{"formula": "trigonal Mg2SbCl", "sg": "P3m1, No. 156", "xc": "PET-OMat-S (machine-learned potential)", "formation energy from the elements [eV per atom]": -0.9}
{"formula": "ordered GaTe0.5Se0.5", "case": "two-dimensional crystal", "xc": "r2SCAN+D3(BJ)", "remark": "doubtful: it includes the strain energy of another functional's geometry", "formation energy from the elements [eV per atom]": -0.5}
{"formula": "hexagonal Hf3C2", "sg": "P63/mmc, No. 194", "xc": "r²SCAN", "density [g/cc]": 12.32, "mean nearest-neighbor separation [Å]": 2.236, "cell parameter a [Å]": 3.267, "unit-cell edge length c [Å]": 16.31, "mean distance between the Hf site and its first-shell neighbors [Å]": 2.275}
{"formula": "CaTiAsBr", "sg": "Pmm2", "xc": "PET-OMat-S (machine-learned potential)", "remark": "without LO-TO splitting", "ω_max(Γ) [cm-1]": 293}
{"formula": "tetragonal Ruddlesden-Popper Sr3Hf2O7", "sg": "I4/mmm", "xc": "PBE", "harmonic mean of the directional hole effective masses [m₀]": 1.404}
{"formula": "tetragonal SrAgSeH", "sg": "P4/nmm, No. 129", "xc": "PBE", "incompressibility [GPa]": 44}
{"formula": "tetragonal tantalum tetratelluride", "sg": "P4/mcc, No. 124", "xc": "PBE", "remark": "without LO-TO splitting", "ω_max(Γ) [cm-1]": 174}
{"formula": "TaNbMo2Co8", "sg": "P3m1", "case": "+2% uniaxial strain along [1-100]", "xc": "r²SCAN", "density of electronic states g(E) within roughly 0.4 eV on either side of the Fermi level [states/eV per atom]": 1.117, "spin polarization around the Fermi energy [%]": -27.64, "maximum atom-resolved spin moment [μB]": 1.893}
{"formula": "HfNbSi2", "sg": "Pmc21", "xc": "PET-OMAD-S (machine-learned potential)", "atomic volume [Å3/atom]": 16}
{"formula": "tetragonal Mn3Pt3Ni2", "sg": "P4mm, No. 99", "xc": "SevenNet-0 (machine-learned potential)", "remark": "not the ground state; without LO-TO splitting", "ω_max(Γ) [cm-1]": 332}
{"formula": "tetragonal Cr2Mn2C", "sg": "P4/mmm, No. 123", "xc": "PET-OMat-S (machine-learned potential)", "remark": "without LO-TO splitting", "ω_max(Γ) [cm-1]": 786}
{"formula": "monoclinic InGaAlN3", "sg": "Cm, No. 8", "xc": "SCAN", "remark": "doubtful", "harmonic mean of the directional hole effective masses [m₀]": 0.458}
{"formula": "monoclinic W3GeSi5", "sg": "Cm, No. 8", "xc": "PBE", "computed bandgap [eV]": 0.0}
{"formula": "tin monoselenide", "case": "two-dimensional crystal, under an in-plane biaxial strain of -2%", "xc": "HSE06@PBE", "EA [eV]": 3.1}
{"formula": "spinel cadmium chromium sulfide", "sg": "Fd-3m, No. 227", "case": "(001) biaxial strain, ε = +1%", "xc": "PBE+U", "net magnetic moment μ [μB per atom]": 0.9, "lab value": "unstrained CdCr2S4 (Fd-3m): saturation moment per atom = 0.8286 μB (single crystal, 4.5 K, SQUID magnetometry at 1 T)"}
{"formula": "Co2AgCu2", "sg": "R-3m", "case": "-1.2% biaxial strain in the (0001) plane", "xc": "PW91", "density of electronic states g(E) within roughly 0.2 eV on either side of the Fermi level [states/eV per atom]": 0.525, "spin polarization around the Fermi energy [%]": -44.08, "maximum atom-resolved spin moment [μB]": 1.676}